First-principles data

Within r2SCAN meta-GGA, K3Ti4(CN2)8 [P-3m1] is found to have a bulk modulus B_0 of 66 GPa.

NiBe3O [P-4m2] was studied in r2SCAN meta-GGA, where its bulk modulus B_0 equals 167 GPa.

Within r²SCAN+rVV10, Rb2PtCr2Se4 [Fmmm] is found to have a bulk modulus B_0 of 25 GPa.

Within r²SCAN+U+rVV10, FeO(OH) [R3m] is found to have a bulk modulus B_0 of 106 GPa. In experiments on FeO(OH) (goethite, Pnma), the bulk modulus is 129 GPa (powder, 298 K, synchrotron XRD).

Within r2SCAN meta-GGA, iron(II) orthosilicate [C2/m] is found to have a bulk modulus B_0 of 167 GPa. Experiment gives Fe2SiO4 (γ (spinel), Fd-3m) a bulk modulus of 205 GPa (adiabatic, ultrasonic).

Within r²SCAN+U, PbCuO2 [Imma] is found to have a bulk modulus B_0 of 95 GPa.

Within r2SCAN meta-GGA, half-Heusler ThNiSn is found to have a bulk modulus B_0 of 105 GPa.

Within r2SCAN meta-GGA, Ti4Cr2AlSn [P-4m2] is found to have a bulk modulus B_0 of 107 GPa.

Mn3VO4 [Cmmm] was studied in r²SCAN+U, where its bulk modulus B_0 equals 167 GPa.

Within r2SCAN meta-GGA, TaC [P63/mmc] (no spin) is found to have a bulk modulus B_0 of 333 GPa. As measured, TaC (Fm-3m) has a bulk modulus of 344 GPa (room-temperature experiment of Brown et al. 1966).

Within r2SCAN meta-GGA, Hf2TiVAs2 [P-4m2] is found to have a bulk modulus B_0 of 163 GPa.

Within r2SCAN meta-GGA, CrGa [Pnma] is found to have a bulk modulus B_0 of 88 GPa.

BeMnO2 [P41212] was studied in r²SCAN+U, where its bulk modulus B_0 equals 150 GPa.

Nb4C3N [R-3m] was studied in r2SCAN meta-GGA, where its bulk modulus B_0 equals 313 GPa.

Within r2SCAN meta-GGA, Y2MoO5 [P4/m] is found to have a bulk modulus B_0 of 161 GPa.

Hf17Pd6Cu2 [I4/mmm] was studied in DFT (PBEsol), where its bulk modulus B_0 equals 141 GPa.